Computed values

Co₃In₂O₈ [#12] by GGA-PBEsol => K0 191 GPa
Ir₃Lu₂Si [#166] by r2SCAN, from the Fermi surface => direction-averaged plasma frequency 4.29 eV
LaO₂Rb [#166], neutral vacancy on the oxygen sublattice, O-rich regime by r²SCAN => formation energy 6.76 eV
Bi3Ta12MoO36 [P1] by r²SCAN => mean atomic volume 12.9 Å³/atom
Ba₃F₂O₅Sc₂ [#139], neutral vacancy on the oxygen sublattice, O-rich regime by r²SCAN => formation energy 6.87 eV
HfTi5N4 [C2/m], (11-2) surface by r2SCAN+rVV10 => vacuum work function 3.31 eV
Ca₂Ga₂S₃Se₂ [#164] by HSE => calculated smallest valence-to-conduction band separation at the same k-point 1.84 eV, crystal density 3.43 g/cm³, E_compound − E_competing phases 29 meV per atom
O₃SrZr [#62], element: Sr by r2SCAN, with a core hole => mean Sr 3d5/2 BE (with core hole) 130.99 eV, maximum Sr 3d5/2 BE difference between sites 0.00 eV
CsI₄Sb [#15], (130) surface by r2SCAN+rVV10 => specific surface energy 0.17 J m-2
LaInO [P4/nmm] by HSE => mean atomic volume 23.9 Å³/atom
Ni2HfSi [Pnma] by GGA-PBEsol => total magnetic moment per atom 0.00 μB per atom
Nb₃Te₄ [#176] by DFT-LDA => K0 73 GPa [lab value: bulk modulus 70 GPa (synchrotron powder X-ray diffraction in a diamond anvil cell)]
Ba2Ga3Ge [Pmm2] by r2SCAN+rVV10 => shear modulus 38 GPa, modulus of elasticity in tension 89 GPa
PbP7 [P21/c] by r²SCAN => crystal density 3.90 g/cm³, E_coh 3.36 eV per atom
Nd₂(C₄H₄O₄)₂(C₂O₄)·2H₂O [#2] by HSE (remark: 4f levels left out) => calculated band gap 5.48 eV
beta-CNb₂, dilute-limit V incorporation by r²SCAN => E_sol(V) 0.18 eV, enthalpy of solution of V at saturation 0.39 eV, change in supercell volume due to one V atom -4.3 Å³
FSeY [#194] by r²SCAN => crystal density 4.83 g/cm³, E_compound − E_competing phases 39 meV per atom, E_coh 5.68 eV per atom
Ba₇O₃₂SnSr₈ [#1] by r2SCAN0 => calculated band gap 5.87 eV
orthorhombic CaHfO₃ [#62] by HSE => ΔEf -3.46 eV per atom [lab value: formation enthalpy -433 kcal/mol, or -3.755 eV/atom (298 K)]
In₂Mg₂Te₅ [#164] by r²SCAN => ΔEf -0.70 eV per atom
Ag₄CdGe₂S₇ [#9] by HSE06 with spin-orbit coupling where it matters, at 300 K => hole density-of-states effective mass (HSE06) 2.88 mₑ
In₃MgTm₅ [#193], (101̄0) surface by r²SCAN (remark: on the Tm side of (10−10), with the saddle 0.79 eV below the gas) => r2SCAN H₂O(g) dissociative chemisorption barrier 0.00 eV
NaO₅RbSmTa [#129] by r²SCAN (remark: 4f levels left out) => calculated band gap 4.10 eV
AgInSnSe4 [I-4] by HSE06+D3 => mean atomic volume 26.7 Å³/atom